compound & space group & case & observed & method & remark & result \\
\hline
CuTaO$_{3}$ & Cmcm & - & - & HSE06 & - & electron complexity factor (HSE06) 3.1; effective mass m* of electrons along the axis of smallest mass from the HSE06 hybrid functional 0.34 m0; HSE06 electron effective mass along the heaviest direction 14.01 m0; smallest HSE06 direct gap between the first and second conduction bands near the band edge 0.15 eV; assured Fermi surface complexity factor for electrons from HSE06 2.6; assured DOS mass m$_{d}$* for electrons from HSE06 0.99 m0 \\
MgSnAsP & I2$_{1}$2$_{1}$2$_{1}$ & - & - & r²SCAN & - & bulk modulus B 58 GPa \\
CrPd$_{8}$ & I4/mmm & (411) facet & - & r²SCAN & - & vacuum work function 4.89 eV \\
MgSn2O3 & Pnma & (101) surface & - & r²SCAN & - & surface energy σ 0.51 J/m² \\
Ta$_{2}$W$_{3}$N$_{6}$ & P6$_{3}$/mcm & - & - & r²SCAN & - & maximum magnetic moment on an individual atom 0.24 μB; magnetic polarization J 0.00 T; magnitude of the spin polarisation of the Fermi-level density of states 0.00 %; energy gain of the FM state over the most stable alternative spin configuration -12 meV per magnetic atom \\
SbB$_{3}$O$_{6}$ & C2 & - & - & HSE06 & - & calculated minimum direct band gap 5.85 eV; calculated energy gap including spin-orbit interaction 5.29 eV \\
Hf3As4 & I-43d & - & - & r2SCAN+rVV10 & - & magnetic moment per atom 0.00 μB per atom \\
TlPdF$_{6}$ & P$\bar{1}$ & - & - & r2SCAN+rVV10 & - & formation energy from the elements -1.73 eV atom⁻¹ \\
Fe4Co & I4/mmm & - & - & r²SCAN & - & magnetic moment per atom 2.48 μB per atom \\
AuSn$_{5}$Se$_{4}$ & I4/mmm & - & - & r2SCAN+rVV10 & - & cell volume per atom 25.6 Å³ per atom \\
TlF & Pbcm & - & volume 21.68 Å³/atom (diffraction) & r2SCAN+rVV10 & - & cell volume per atom 20.4 Å³ per atom \\
Cu$_{13}$Si$_{2}$ & P$\bar{1}$ & (113) facet & - & r²SCAN & - & adsorption energy of H$_{2}$O calculated with the r²SCAN functional -0.34 eV; adsorption energy of NH$_{3}$ calculated with the r²SCAN functional -0.69 eV; H$_{2}$O adsorption energy minus NH$_{3}$ adsorption energy with the r2SCAN meta-GGA functional 0.353 eV \\
KNaSmTaO5 & P4/nmm & - & - & r²SCAN & - & cell volume per atom 14.8 Å³ per atom \\
Sr$_{3}$MgIrO$_{6}$ & R$\bar{3}$c & - & - & r²SCAN & - & bulk modulus B 119 GPa \\
Bi$_{17}$W$_{3}$O$_{34}$ & P1 & (100) facet & - & r²SCAN & perhaps lowered by a distortion & surface energy σ 0.37 J/m² \\
Sc$_{2}$FeSi$_{2}$ & C2/m & - & - & r2SCAN+rVV10 & - & E$_{surf}$ for the lowest-energy termination of the most easily formed face 1.47 J/m²; work function of the most stable termination of the lowest-energy surface 3.21 eV \\